DFT results

With DFT (PBEsol), we obtain for MgBi2O6 [C2/m] a calculated bandgap of 0.1 eV. When MgBi2O6 (P42/mnm) is measured, the band gap is 1.8 eV (powder, optical band gap).

With evGW0@PBEsol, we obtain for ZrHf2GeO8 [C222] a calculated bandgap of 6.0 eV.

Calculations on Cd3HgZn2Te6 [Cm] (+2% biaxial strain in the (100) plane) with HSE06 hybrid DFT yield a calculated bandgap of 1.2 eV.

With HSE06+D3(BJ), we obtain for 3R-NbS2 [R3m] (+3% [11-20]/[0001] shear strain) a calculated bandgap of 0.0 eV. In the lab, unstrained NbS2 (phase not stated) shows a band gap of 0 eV (a metal, no gap).

With rMS-RPBEl, we obtain for Ti2C (titanium carbide) [Pbcn] a calculated bandgap of 0.0 eV.

Calculations on Ca4NSbTe [Cmcm] with DFT (PBEsol) yield a calculated bandgap of 0.6 eV.

With DFT-LDA, we obtain for Cu2SrGeSi [I4mm] a calculated bandgap of 0.0 eV.

Calculations on FeGa2Si (iron gallium silicide) [P63/mmc] with PBEsol+SOC yield a calculated bandgap of 0.0 eV.

Calculations on Si2SeS3 [C2] with HSE06 hybrid DFT yield a calculated bandgap of 3.9 eV.

With evGW@r²SCAN, we obtain for Cs2NaInH6 [Fm-3m] (at 1.5 GPa) a calculated bandgap of 3.8 eV.

Calculations on BeCdZn2S4 (beryllium cadmium zinc sulfide) [R3m] (under biaxial strain of -1.5% in the (0001) plane) with DSH yield a calculated bandgap of 3.3 eV.

With N12, we obtain for SnGePAs [R3m] (on the lattice of ZnGePAs) a calculated bandgap of 0.0 eV.